Calculated properties

DFT-PBE run on Ga3Al5As8 in P3m1 finished: a-axis lattice constant = 4.049 angstrom, length of lattice vector c = 26.63 angstrom
DFT-PBEsol run on ordered Sn0.5Si0.5O2 in Cmmm, substitutional indium on the tin site, in-plane biaxial strain of +1%, (001)-oriented ({001} in the tetragonal setting), 1 of 4 sites doped finished: a-axis lattice constant = 6.338 angstrom, b-axis lattice constant = 6.501 angstrom, length of lattice vector c = 2.948 angstrom, average nearest-neighbor distance at the 6-coordinate dopant site = 2.101 angstrom, ΔV/V (per-atom volumes) = 0.350 %
rev-vdW-DF2 run on PbO in Pmn21 finished: a-axis lattice constant = 3.528 angstrom, b-axis lattice constant = 6.056 angstrom, length of lattice vector c = 3.571 angstrom, density ρ = 9.715 g/cm^3, average nearest-neighbor distance = 2.250 angstrom, average layer spacing d_avg = 6.056 angstrom; vs observed: PbO (phase not stated): density = 9.3 g/cm³
DFT-PBE run on InAlN2 in P3m1, Ga substituting for Al (site 1 of 3), 1 in 9 finished: a-axis lattice constant = 3.349 angstrom, length of lattice vector c = 16.48 angstrom, average nearest-neighbor distance at the 4-coordinate dopant site = 2.038 angstrom, ΔV/V (per-atom volumes) = 0.516 %
DFT-PBE run on ordered In0.5Ga1.5O3 in R3 finished: a-axis lattice constant = 5.197 angstrom, length of lattice vector c = 13.90 angstrom, density ρ = 6.435 g/cm^3, average nearest-neighbor distance = 1.978 angstrom, average distance between Ga and its 6 nearest neighbours = 2.044 angstrom
DFT-PBEsol run on ordered WGe0.4Si1.6 in I4mm, substitutional niobium on the tungsten site (site 5 of 5), Nb doping level: 20% finished: a-axis lattice constant = 3.230 angstrom, length of lattice vector c = 39.88 angstrom, average nearest-neighbor distance at the 10-coordinate dopant site = 2.686 angstrom, ΔV/V (per-atom volumes) = 1.350 %
DFT-r2SCAN run on ordered Mg0.75Cd0.25Cu2 in P-4m2 finished: a-axis lattice constant = 4.942 angstrom, length of lattice vector c = 6.930 angstrom
PBE+D3(BJ) run on Hf2S3Se in Cm finished: a-axis lattice constant = 13.29 angstrom, b-axis lattice constant = 3.633 angstrom, length of lattice vector c = 6.286 angstrom, density ρ = 6.612 g/cm^3, average nearest-neighbor distance = 2.558 angstrom, β (conventional cell) = 118.2 deg
DFT (LDA) run on HfSn3O8 in C2/m, substitutional sulfur on the oxygen site (site 3 of 3), substitution level 1/16 finished: a-axis lattice constant = 9.644 angstrom, b-axis lattice constant = 6.464 angstrom, length of lattice vector c = 4.791 angstrom, average nearest-neighbor distance at the 3-coordinate dopant site = 2.348 angstrom, ΔV/V (per-atom volumes) = 3.742 %
r2SCAN+D3(BJ) run on TiSnSSe3 in Pm, substitutional scandium on the titanium site, Sc doping level: 12.5% finished: a-axis lattice constant = 6.011 angstrom, b-axis lattice constant = 3.648 angstrom, length of lattice vector c = 6.509 angstrom, average nearest-neighbor distance at the 6-coordinate dopant site = 2.667 angstrom, ΔV/V (per-atom volumes) = 0.311 %
DFT-r2SCAN run on MgZnO2 in C2/m finished: a-axis lattice constant = 9.943 angstrom, b-axis lattice constant = 2.999 angstrom, length of lattice vector c = 5.183 angstrom, density ρ = 5.312 g/cm^3, average nearest-neighbor distance = 2.108 angstrom, β (conventional cell) = 100.0 deg
DFT-PBE run on TiRuIr2O8 in Pmmm, substitutional fluorine on the oxygen site (next to 2 Ir and 1 Ru), substitution level 1/16 finished: a-axis lattice constant = 3.129 angstrom, b-axis lattice constant = 6.553 angstrom, length of lattice vector c = 6.430 angstrom, average nearest-neighbor distance at the 3-coordinate dopant site = 2.112 angstrom, ΔV/V (per-atom volumes) = 1.704 %
DFT-PBE run on Ge11Si in P3m1 finished: a-axis lattice constant = 4.040 angstrom, length of lattice vector c = 19.98 angstrom
DFT-PBEsol run on FeCoNi in P3m1 finished: a-axis lattice constant = 2.460 angstrom, length of lattice vector c = 6.101 angstrom, density ρ = 9.006 g/cm^3, average nearest-neighbor distance = 2.460 angstrom, average distance between Fe and its 12 nearest neighbours = 2.475 angstrom
DFT-r2SCAN run on Hf3Se5S, Te substituting for S in a sheet, 1 in 4 finished: a-axis lattice constant = 6.510 angstrom, vertical distance between the top and bottom atoms = 3.476 angstrom, average nearest-neighbor distance at the 3-coordinate dopant site = 2.890 angstrom, per-atom area change ΔA/A_0 = 0.769 %
PBE+D3(BJ) run on CuTe2Cl in P2_1/c finished: a-axis lattice constant = 8.201 angstrom, b-axis lattice constant = 4.796 angstrom, length of lattice vector c = 11.98 angstrom, density ρ = 5.657 g/cm^3, average nearest-neighbor distance = 2.440 angstrom, β (conventional cell) = 118.1 deg; vs observed: a = 8.207, b = 4.935, c = 15.279 Å (X-ray diffraction, on the paper's own axes)